orthorhombic ZnTi2O [Cmcm] was studied in SevenNet-0 (machine-learned potential), where its volume equals 12.6 Å³ per atom. Within DFT-r2SCAN, monoclinic TiHfN [P2/m] is found to have a density of states within about 0.4 eV of the Fermi level of 0.611 states/eV per atom. monoclinic Sn2AuCuCa [P2/c] (superlattice, 2/2 stacking) was studied in DFT-HSE06, where its density of states within about 0.4 eV of the Fermi level equals 0.318 states/eV per atom. Within DFT-PBEsol, MnP-type IrSi [Pnma] is found to have a volume of 14.0 Å³ per atom. In experiments on it, the volume is 13.99 Å³/atom (diffraction). Within SevenNet-l3i5 (machine-learned potential), rock salt VC is found to have a formation energy of -0.47 eV per atom. In the lab, VC (Fm-3m) shows a formation enthalpy of -0.527 eV/atom (NaCl type, 298 K). Within r²SCAN-L, tetragonal Sc2Fe6N [P4/mmm] is found to have a net magnetic moment of 1.19 μB per atom. orthorhombic NiMo [Pmma] was studied in WC, where its density of states within about 0.4 eV of the Fermi level equals 0.868 states/eV per atom. Within BEEF-vdW, monoclinic SrBaO4 [C2/m] (superlattice, 1/1 stacking) is found to have a formation energy of -2.00 eV per atom. Within r²SCAN+D3(BJ), 3R-TaS2 is found to have a formation energy of -1.28 eV per atom. Measurements on TaS2 (hexagonal) find a formation enthalpy of -354 kJ/mol (298 K). Hf4V [C2/m] was studied in DFT-r2SCAN, where its density of states within about 0.4 eV of the Fermi level equals 0.834 states/eV per atom, its spin polarisation near the Fermi level equals -10.28 % and its largest spin moment on one atom equals 2.106 μB. Within DFT-PBEsol, tetragonal Al2Fe4TiHf [P4/mmm] (superlattice, 1/1 stacking) is found to have a density of states within about 0.4 eV of the Fermi level of 0.975 states/eV per atom, a spin polarisation near the Fermi level of -49.21 % and a largest spin moment on one atom of 0.541 μB. Within WC, tetragonal SnPb5S6 [P4/mmm] (remark: doubtful: it includes the strain energy of another functional's geometry) is found to have a formation energy of -0.53 eV per atom. Within DFT-PBEsol, Cu2AlGaO4 [P2/c] (2 + 2 superlattice) is found to have a shear modulus (Hill average) of 72.03 GPa, a Young's modulus (Hill average) of 189.9 GPa, a Poisson's ratio (Hill average) of 0.318, a longitudinal speed of sound in a polycrystal of 6.861 km/s, a transverse speed of sound in a polycrystal of 3.542 km/s and an elastic Debye temperature of 540.8 K. Within DFT-r2SCAN, rhombohedral Rh3Zn3Ti2 [R-3m] (superlattice, 1/1 stacking) is found to have a density of 8.808 g/cm³, a mean distance to the nearest neighbour of 2.668 Å, a lattice constant a of 5.529 Å, a lattice constant c of 12.83 Å, a mean distance from Rh to its 12 nearest neighbours of 2.716 Å and a mean distance from Zn to its 12 nearest neighbours of 2.716 Å. A two-dimensional crystal of SnMgSi2O6 (2L, parallel, top-layer Sn over bottom-layer Si) was studied in rev-vdW-DF2 (remark: doubtful), where its ionization potential equals 4.35 eV. Within DFT-r2SCAN, CuAgCd10 [P4/mmm] (1 + 1 superlattice) is found to have a density of 8.847 g/cm³, a mean distance to the nearest neighbour of 2.979 Å, a lattice constant a of 3.098 Å, a lattice constant c of 25.33 Å, a mean distance from Ag to its 12 nearest neighbours of 3.008 Å and a mean distance from Cu to its 12 nearest neighbours of 2.871 Å.